1. spinel ZnCr2S4 (space group Fd-3m): vdW-DF2 formation energy -0.90 eV per atom
2. Mn5Si3-type Zr5Si3 (space group P63/mcm): LAK formation energy -0.83 eV per atom; vs expt.: formation enthalpy = -614.2 kJ/mol (hexagonal)
3. rock-salt AgBr (space group Fm-3m): rev-vdW-DF2 formation energy -0.31 eV per atom; vs expt.: formation enthalpy = -100 kJ/mol (298 K)
4. HgBaSe$_{2}$ (space group Pmc2$_{1}$, #26): LAK formation energy -1.25 eV per atom
5. K2NiF4-type strontium orthotitanate: MACE-MPA-0 (a learned potential that was trained on PBE), at its own relaxed structure and not DFT's formation energy -2.99 eV per atom; vs expt.: formation enthalpy = -2288 kJ/mol (298 K, Kubaschewski's thermochemical tables)
6. chalcopyrite copper indium diselenide (space group I$\bar{4}$2d, #122): rev-vdW-DF2 formation energy -0.41 eV per atom; vs expt.: formation enthalpy = -200 kJ/mol
7. alpha-SnS (space group Pnma): optB88-vdW formation energy -0.56 eV per atom; vs expt.: formation enthalpy = -100 kJ/mol (298 K)
8. Mo$_{3}$Ni$_{2}$O$_{8}$ (space group P6$_{3}$mc, #186): BEEF-vdW formation energy -1.53 eV per atom
9. BeSO4 (space group I-4): HSE06+D3 formation energy -1.94 eV per atom; vs expt.: formation enthalpy = -2.0818 eV/atom (α, 298 K)
10. perovskite KMgF3 (space group Pm-3m): vdW-DF3-opt2 formation energy -3.47 eV per atom
11. zircon-type yttrium orthophosphate: PBE+D3 formation energy -3.09 eV per atom
12. vacancy-ordered double perovskite cesium hexabromotellurate: r2SCAN+rVV10 formation energy -1.25 eV per atom
13. D022 titanium trialuminide: r2SCAN formation energy -0.44 eV per atom; vs expt.: formation enthalpy = -148 kJ/mol (at 298 K, by direct reaction calorimetry)
14. K$_{4}$GeP$_{4}$S$_{12}$ (space group C2/c, #15): PBE formation energy -0.68 eV per atom
15. Ni3Ti-type Pd$_{3}$Hf: vdW-DF-cx formation energy -0.91 eV per atom; vs expt.: formation enthalpy = -354 kJ/mol
16. chalcopyrite copper indium sulfide: r2SCAN+D3 formation energy -0.63 eV per atom; vs expt.: formation enthalpy = -221.7 kJ/mol
17. Au$_{2}$Er (space group I4/mmm, #139): PBEsol formation energy -0.90 eV per atom
18. hexagonal GaInO$_{3}$ (space group P6$_{3}$/mmc, #194): B3LYP formation energy -1.84 eV per atom
19. tolbachite (cupric chloride) (space group C2/m, #12): PBEsol formation energy -0.56 eV per atom; vs expt.: formation enthalpy = -220.1 kJ/mol (298 K)
20. Hg$_{2}$Pt (space group P4/mmm, #123): BLYP formation energy 0.14 eV per atom; vs expt.: formation enthalpy = -44.4 kJ/mol (quoted)
21. GaCoFe$_{2}$ (space group F$\bar{4}$3m, #216): vdW-DF2 formation energy -0.03 eV per atom
22. Sr$_{2}$V$_{3}$O$_{18}$Se$_{5}$ (space group Pnma, #62): r2SCAN+D4 formation energy -1.87 eV per atom
23. Ba2V4Te3O18 (space group C2/c): r2SCAN, corrected for spin-orbit coupling formation energy -2.25 eV per atom
24. rock-salt ZrC (space group Fm-3m): revTPSS formation energy -0.99 eV per atom; vs expt.: formation enthalpy = -45 kcal/mol (NaCl type)
25. strontium aluminum niobate (Sr$_{2}$AlNbO$_{6}$) (space group Fm$\bar{3}$m, #225): r2SCAN+D3 formation energy -3.35 eV per atom
26. barium nickel tungstate (Ba$_{2}$NiWO$_{6}$) (space group Fm$\bar{3}$m, #225): vdW-DF-cx formation energy -2.46 eV per atom
27. NaCl-type strontium sulphide: revTPSS formation energy -2.27 eV per atom; vs expt.: formation enthalpy = -473 kJ/mol, or -2.45 eV/atom (298 K)
28. α-niobium dioxide: revTPSS formation energy -2.52 eV per atom; vs expt.: formation enthalpy = -795 kJ/mol (298 K)
29. alpha-Li2IrO3 (space group C2/m): HSE06, corrected for spin-orbit coupling formation energy -1.44 eV per atom
30. θ-Fe4Al13 (space group C2/m): vdW-DF2 formation energy -0.34 eV per atom
31. calcium iodide (CaI$_{2}$) (space group P$\bar{3}$m1, #164): PBEsol formation energy -1.63 eV per atom; vs expt.: formation enthalpy = -533.5 kJ/mol (single crystal, 298 K)
32. alpha-Zn3P2 (space group P42/nmc): r2SCAN formation energy -0.28 eV per atom; vs expt.: formation enthalpy = -159 kJ/mol (tetragonal, 298 K)